Calculated properties

crystal; symmetry; case; functional; result; lab value
lithium fluoride; Fm-3m, cubic; -; r²SCAN, harmonic; "lowest zone-centre optical mode frequency calculated with r2SCAN (negative if imaginary) 319 cm^-1; highest optical phonon frequency at the Gamma point calculated with r2SCAN without LO/TO splitting 319 cm^-1; lowest phonon frequency at cell-doubling wave vectors from r2SCAN (negative values denote imaginary modes) 221 cm^-1; frequency of the most unstable phonon mode from r2SCAN (negative, or 0 if all modes are stable) 0 cm^-1; ω_max (r2SCAN) 659 cm^-1; mean phonon wavenumber at the r²SCAN level 336 cm^-1"; highest zone-centre phonon = 305.2 cm⁻¹
sodium lutetium tetrafluoride; I41/amd, tetragonal; -; r²SCAN, harmonic; "lowest zone-centre optical mode frequency calculated with r2SCAN (negative if imaginary) 22 cm^-1; highest optical phonon frequency at the Gamma point calculated with r2SCAN without LO/TO splitting 482 cm^-1; lowest phonon frequency at cell-doubling wave vectors from r2SCAN (negative values denote imaginary modes) 54 cm^-1; frequency of the most unstable phonon mode from r2SCAN (negative, or 0 if all modes are stable) 0 cm^-1; ω_max (r2SCAN) 482 cm^-1; mean phonon wavenumber at the r²SCAN level 252 cm^-1"; -
Rb2NaGdCl6; I4/m, tetragonal; -; harmonic phonons (r²SCAN+rVV10, with PBEsol's Born charges); "lowest zone-centre optical mode frequency calculated with r2SCAN (negative if imaginary) 18 cm^-1; highest optical phonon frequency at the Gamma point calculated with r2SCAN without LO/TO splitting 285 cm^-1; lowest phonon frequency at cell-doubling wave vectors from r2SCAN (negative values denote imaginary modes) 12 cm^-1; frequency of the most unstable phonon mode from r2SCAN (negative, or 0 if all modes are stable) 0 cm^-1; ω_max (r2SCAN) 293 cm^-1; mean phonon wavenumber at the r²SCAN level 123 cm^-1"; -
LiBeBO3; Cc, monoclinic; -; r²SCAN, harmonic; "lowest zone-centre optical mode frequency calculated with r2SCAN (negative if imaginary) 316 cm^-1; highest optical phonon frequency at the Gamma point calculated with r2SCAN without LO/TO splitting 1052 cm^-1; lowest phonon frequency at cell-doubling wave vectors from r2SCAN (negative values denote imaginary modes) 145 cm^-1; frequency of the most unstable phonon mode from r2SCAN (negative, or 0 if all modes are stable) 0 cm^-1; ω_max (r2SCAN) 1268 cm^-1; mean phonon wavenumber at the r²SCAN level 616 cm^-1"; -
TlCoMn3O8; R-3m, rhombohedral; -; harmonic phonons (r²SCAN+rVV10, with PBEsol+U's Born charges); "lowest zone-centre optical mode frequency calculated with r2SCAN (negative if imaginary) 29 cm^-1; highest optical phonon frequency at the Gamma point calculated with r2SCAN without LO/TO splitting 632 cm^-1; lowest phonon frequency at cell-doubling wave vectors from r2SCAN (negative values denote imaginary modes) 20 cm^-1; frequency of the most unstable phonon mode from r2SCAN (negative, or 0 if all modes are stable) 0 cm^-1; ω_max (r2SCAN) 671 cm^-1; mean phonon wavenumber at the r²SCAN level 408 cm^-1"; -
LiBaSb; P63/mmc, hexagonal; element: Ba; r²SCAN+rVV10, harmonic; "lowest zone-centre optical mode frequency calculated with r2SCAN (negative if imaginary) 66 cm^-1; highest optical phonon frequency at the Gamma point calculated with r2SCAN without LO/TO splitting 332 cm^-1; lowest phonon frequency at cell-doubling wave vectors from r2SCAN (negative values denote imaginary modes) 36 cm^-1; frequency of the most unstable phonon mode from r2SCAN (negative, or 0 if all modes are stable) 0 cm^-1; ω_max (r2SCAN) 348 cm^-1; mean phonon wavenumber at the r²SCAN level 153 cm^-1"; -
BaSrZrTiO6; F-43m; -; r²SCAN, harmonic; "lowest zone-centre optical mode frequency calculated with r2SCAN (negative if imaginary) -68 cm^-1; highest optical phonon frequency at the Gamma point calculated with r2SCAN without LO/TO splitting 814 cm^-1; lowest phonon frequency at cell-doubling wave vectors from r2SCAN (negative values denote imaginary modes) 38 cm^-1; frequency of the most unstable phonon mode from r2SCAN (negative, or 0 if all modes are stable) -68 cm^-1; ω_max (r2SCAN) 814 cm^-1"; -
rubidium fluoroborate; I-4, tetragonal; -; r²SCAN, harmonic; "lowest zone-centre optical mode frequency calculated with r2SCAN (negative if imaginary) 72 cm^-1; highest optical phonon frequency at the Gamma point calculated with r2SCAN without LO/TO splitting 1050 cm^-1; lowest phonon frequency at cell-doubling wave vectors from r2SCAN (negative values denote imaginary modes) 7 cm^-1; frequency of the most unstable phonon mode from r2SCAN (negative, or 0 if all modes are stable) 0 cm^-1; ω_max (r2SCAN) 1144 cm^-1; mean phonon wavenumber at the r²SCAN level 391 cm^-1"; -
YScO3; Pnma; -; r²SCAN, harmonic; "lowest zone-centre optical mode frequency calculated with r2SCAN (negative if imaginary) 96 cm^-1; highest optical phonon frequency at the Gamma point calculated with r2SCAN without LO/TO splitting 666 cm^-1; lowest phonon frequency at cell-doubling wave vectors from r2SCAN (negative values denote imaginary modes) 43 cm^-1; frequency of the most unstable phonon mode from r2SCAN (negative, or 0 if all modes are stable) 0 cm^-1; ω_max (r2SCAN) 705 cm^-1; mean phonon wavenumber at the r²SCAN level 340 cm^-1"; -
CsOsO3F3; R3, rhombohedral; -; r²SCAN+rVV10, harmonic; "lowest zone-centre optical mode frequency calculated with r2SCAN (negative if imaginary) 75 cm^-1; highest optical phonon frequency at the Gamma point calculated with r2SCAN without LO/TO splitting 989 cm^-1; lowest phonon frequency at cell-doubling wave vectors from r2SCAN (negative values denote imaginary modes) 16 cm^-1; frequency of the most unstable phonon mode from r2SCAN (negative, or 0 if all modes are stable) 0 cm^-1; mean phonon wavenumber at the r²SCAN level 330 cm^-1; first phonon band gap edge ratio from r2SCAN (upper/lower, 1 when there is no gap) 1.74"; -
ScH2(BH4); Pban; -; r²SCAN+rVV10, harmonic; "lowest zone-centre optical mode frequency calculated with r2SCAN (negative if imaginary) 132 cm^-1; highest optical phonon frequency at the Gamma point calculated with r2SCAN without LO/TO splitting 2440 cm^-1; lowest phonon frequency at cell-doubling wave vectors from r2SCAN (negative values denote imaginary modes) 74 cm^-1; frequency of the most unstable phonon mode from r2SCAN (negative, or 0 if all modes are stable) 0 cm^-1; ω_max (r2SCAN) 2462 cm^-1; mean phonon wavenumber at the r²SCAN level 1027 cm^-1"; -
KNiAlF6; P312, trigonal; element: F; harmonic phonons (r²SCAN+rVV10, with PBE+U's Born charges); "lowest zone-centre optical mode frequency calculated with r2SCAN (negative if imaginary) 124 cm^-1; highest optical phonon frequency at the Gamma point calculated with r2SCAN without LO/TO splitting 588 cm^-1; lowest phonon frequency at cell-doubling wave vectors from r2SCAN (negative values denote imaginary modes) 49 cm^-1; frequency of the most unstable phonon mode from r2SCAN (negative, or 0 if all modes are stable) 0 cm^-1; ω_max (r2SCAN) 665 cm^-1; mean phonon wavenumber at the r²SCAN level 312 cm^-1"; -
KCdP; P-6m2, hexagonal; element: K; r²SCAN, harmonic; "lowest zone-centre optical mode frequency calculated with r2SCAN (negative if imaginary) 93 cm^-1; highest optical phonon frequency at the Gamma point calculated with r2SCAN without LO/TO splitting 276 cm^-1; lowest phonon frequency at cell-doubling wave vectors from r2SCAN (negative values denote imaginary modes) 41 cm^-1; frequency of the most unstable phonon mode from r2SCAN (negative, or 0 if all modes are stable) 0 cm^-1; ω_max (r2SCAN) 332 cm^-1; mean phonon wavenumber at the r²SCAN level 141 cm^-1"; -
LiLuO2; I41/amd; element: Li; r²SCAN, harmonic; "lowest zone-centre optical mode frequency calculated with r2SCAN (negative if imaginary) 121 cm^-1; highest optical phonon frequency at the Gamma point calculated with r2SCAN without LO/TO splitting 526 cm^-1; lowest phonon frequency at cell-doubling wave vectors from r2SCAN (negative values denote imaginary modes) 65 cm^-1; frequency of the most unstable phonon mode from r2SCAN (negative, or 0 if all modes are stable) 0 cm^-1; ω_max (r2SCAN) 695 cm^-1; mean phonon wavenumber at the r²SCAN level 299 cm^-1"; -
BaRu2O6; P-31m, trigonal; element: Ru; r²SCAN+rVV10, harmonic; "lowest zone-centre optical mode frequency calculated with r2SCAN (negative if imaginary) 97 cm^-1; highest optical phonon frequency at the Gamma point calculated with r2SCAN without LO/TO splitting 656 cm^-1; lowest phonon frequency at cell-doubling wave vectors from r2SCAN (negative values denote imaginary modes) 24 cm^-1; frequency of the most unstable phonon mode from r2SCAN (negative, or 0 if all modes are stable) 0 cm^-1; ω_max (r2SCAN) 671 cm^-1; mean phonon wavenumber at the r²SCAN level 353 cm^-1"; -
ZnSi(OH)6; R3, rhombohedral; -; r²SCAN+rVV10, harmonic; "lowest zone-centre optical mode frequency calculated with r2SCAN (negative if imaginary) 117 cm^-1; highest optical phonon frequency at the Gamma point calculated with r2SCAN without LO/TO splitting 3597 cm^-1; lowest phonon frequency at cell-doubling wave vectors from r2SCAN (negative values denote imaginary modes) 70 cm^-1; frequency of the most unstable phonon mode from r2SCAN (negative, or 0 if all modes are stable) 0 cm^-1; ω_max (r2SCAN) 3616 cm^-1; mean phonon wavenumber at the r²SCAN level 989 cm^-1"; -
Li4BaTe3; P4/mmm, tetragonal; element: Ba; r²SCAN, harmonic; "lowest zone-centre optical mode frequency calculated with r2SCAN (negative if imaginary) 47 cm^-1; highest optical phonon frequency at the Gamma point calculated with r2SCAN without LO/TO splitting 388 cm^-1; lowest phonon frequency at cell-doubling wave vectors from r2SCAN (negative values denote imaginary modes) 23 cm^-1; frequency of the most unstable phonon mode from r2SCAN (negative, or 0 if all modes are stable) 0 cm^-1; ω_max (r2SCAN) 406 cm^-1; mean phonon wavenumber at the r²SCAN level 186 cm^-1"; -
MgBe2P2; P-3m1, trigonal; -; r²SCAN+rVV10, harmonic; "lowest zone-centre optical mode frequency calculated with r2SCAN (negative if imaginary) 172 cm^-1; highest optical phonon frequency at the Gamma point calculated with r2SCAN without LO/TO splitting 531 cm^-1; lowest phonon frequency at cell-doubling wave vectors from r2SCAN (negative values denote imaginary modes) 97 cm^-1; frequency of the most unstable phonon mode from r2SCAN (negative, or 0 if all modes are stable) 0 cm^-1; ω_max (r2SCAN) 594 cm^-1; mean phonon wavenumber at the r²SCAN level 334 cm^-1"; -
KBeH3; R3m, rhombohedral; -; r²SCAN, harmonic; "lowest zone-centre optical mode frequency calculated with r2SCAN (negative if imaginary) 170 cm^-1; highest optical phonon frequency at the Gamma point calculated with r2SCAN without LO/TO splitting 1794 cm^-1; lowest phonon frequency at cell-doubling wave vectors from r2SCAN (negative values denote imaginary modes) 62 cm^-1; frequency of the most unstable phonon mode from r2SCAN (negative, or 0 if all modes are stable) 0 cm^-1; ω_max (r2SCAN) 1870 cm^-1; mean phonon wavenumber at the r²SCAN level 686 cm^-1"; -
CsNbI4Cl2; I-4m2, tetragonal; -; r²SCAN, harmonic; "lowest zone-centre optical mode frequency calculated with r2SCAN (negative if imaginary) -20 cm^-1; highest optical phonon frequency at the Gamma point calculated with r2SCAN without LO/TO splitting 345 cm^-1; lowest phonon frequency at cell-doubling wave vectors from r2SCAN (negative values denote imaginary modes) -8 cm^-1; frequency of the most unstable phonon mode from r2SCAN (negative, or 0 if all modes are stable) -20 cm^-1; ω_max (r2SCAN) 374 cm^-1"; -
Ba3TiO5; I4/mcm, tetragonal; -; r²SCAN, harmonic; "lowest zone-centre optical mode frequency calculated with r2SCAN (negative if imaginary) -63 cm^-1; highest optical phonon frequency at the Gamma point calculated with r2SCAN without LO/TO splitting 771 cm^-1; lowest phonon frequency at cell-doubling wave vectors from r2SCAN (negative values denote imaginary modes) -95 cm^-1; frequency of the most unstable phonon mode from r2SCAN (negative, or 0 if all modes are stable) -95 cm^-1; ω_max (r2SCAN) 799 cm^-1"; -
ordered BaHf0.5Ti0.5O3; Fm-3m, cubic; -; r²SCAN, harmonic; "lowest zone-centre optical mode frequency calculated with r2SCAN (negative if imaginary) 123 cm^-1; highest optical phonon frequency at the Gamma point calculated with r2SCAN without LO/TO splitting 786 cm^-1; lowest phonon frequency at cell-doubling wave vectors from r2SCAN (negative values denote imaginary modes) 90 cm^-1; frequency of the most unstable phonon mode from r2SCAN (negative, or 0 if all modes are stable) 0 cm^-1; ω_max (r2SCAN) 786 cm^-1; mean phonon wavenumber at the r²SCAN level 296 cm^-1"; -
KZnAs; P-6m2, hexagonal; element: K; r²SCAN, harmonic; "lowest zone-centre optical mode frequency calculated with r2SCAN (negative if imaginary) 96 cm^-1; highest optical phonon frequency at the Gamma point calculated with r2SCAN without LO/TO splitting 243 cm^-1; lowest phonon frequency at cell-doubling wave vectors from r2SCAN (negative values denote imaginary modes) 44 cm^-1; frequency of the most unstable phonon mode from r2SCAN (negative, or 0 if all modes are stable) 0 cm^-1; ω_max (r2SCAN) 269 cm^-1; mean phonon wavenumber at the r²SCAN level 134 cm^-1"; -
Ba2TiPoO6; Fm-3m, cubic; -; r²SCAN, harmonic; "lowest zone-centre optical mode frequency calculated with r2SCAN (negative if imaginary) -108 cm^-1; highest optical phonon frequency at the Gamma point calculated with r2SCAN without LO/TO splitting 739 cm^-1; lowest phonon frequency at cell-doubling wave vectors from r2SCAN (negative values denote imaginary modes) -107 cm^-1; frequency of the most unstable phonon mode from r2SCAN (negative, or 0 if all modes are stable) -108 cm^-1; ω_max (r2SCAN) 739 cm^-1; octahedral rotation mode frequency (r2SCAN, negative means imaginary) -26 cm^-1"; -